Crystal & Symmetry & Functional & Remark & Theoretical band gap [eV] & experiment \\
\hline
Ga2SiSe & I-42d & an optimally tuned hybrid with spin-orbit coupling & - & 1.67 & - \\
ScB3O6 & C2 & HSE06 hybrid DFT & - & 6.21 & - \\
TlYTe4 & P4/nbm & HSE06 hybrid DFT & - & 0.52 & - \\
AgAl3As2Se2 & P-4m2 & r2SCAN meta-GGA & - & 1.66 & - \\
CaAl2O4 & C2 & HSE06 hybrid DFT & - & 5.98 & - \\
chalcopyrite ZnSiAs2 & I-42d & HSE06 hybrid DFT & - & 1.74 & band gap = 1.7 eV \\
delafossite CuInO2 & - & HSE06 hybrid DFT & - & 1.69 & - \\
Hf2AlSi2 & Immm & r2SCAN meta-GGA & - & 0.00 & - \\
Sr3In(BO3)3 & R-3 & HSE06 hybrid DFT & - & 5.63 & - \\
CuAlSnS4 & Imma & r2SCAN meta-GGA & - & 0.86 & - \\
LiGdMo2O8 & I-4 & r²SCAN+U & - & 3.64 & - \\
KBi5S8 & Cm & HSE06 hybrid DFT & - & 1.51 & - \\
Ca3Al2O6 & I4/mmm & HSE06 hybrid DFT & - & 4.21 & - \\
YV6Sn6 & P6/mmm & GGA-PBEsol & - & 0.00 & - \\
beta-Mg2Si & - & r²SCAN0 & - & 1.29 & band gap = 0.77 eV (antifluorite, 0 K) \\
MgCrF6 & R-3 & r²SCANh & - & 2.15 & - \\
SrTeO4 & I41/a & HSE06 hybrid DFT & - & 4.34 & - \\
K2LiMnH6 & P-3m1 & r2SCAN meta-GGA & - & 0.75 & - \\
TbCuGe & P63mc & GGA-PBEsol & 4f levels left out & 0.00 & - \\
AgZn2InTe4 & I-4 & HSE06 hybrid DFT & - & 1.34 & - \\
AlVO3 & R-3 & HSE06 hybrid DFT & - & 3.02 & - \\
NaAlP & P-3m1 & HSE06 hybrid DFT & - & 0.00 & - \\
pyrochlore Gd2Sn2O7 & - & HSE06 hybrid DFT & - & 4.53 & band gap = 4.9 eV (experimental value quoted from Pei et al.) \\
Te17Se12 & P1 & HSE06 hybrid DFT & - & 0.99 & - \\
AgMgGaTe3 & Cm & r2SCAN meta-GGA & - & 0.58 & - \\
CaAgF5 & P-1 & HSE06 hybrid DFT & - & 2.61 & - \\
ordered Hg0.5Cd0.5Se0.5S0.5 & R3m & HSE06 hybrid DFT & - & 0.74 & - \\
ordered ZnTe0.2Se0.8 & R3m & G0W0 with spin-orbit coupling & - & 1.52 & - \\
Nd2Hf3O8Cl2 & Pbcn & HSE06 hybrid DFT & 4f levels left out & 6.19 & - \\
AgCrO4 & P-1 & HSE06 hybrid DFT & - & 1.89 & - \\
Pb3Fe2F12 & P-1 & r²SCAN+U & - & 3.38 & - \\
Ba3SiI2 & Fddd & HSE06 hybrid DFT & - & 0.58 & - \\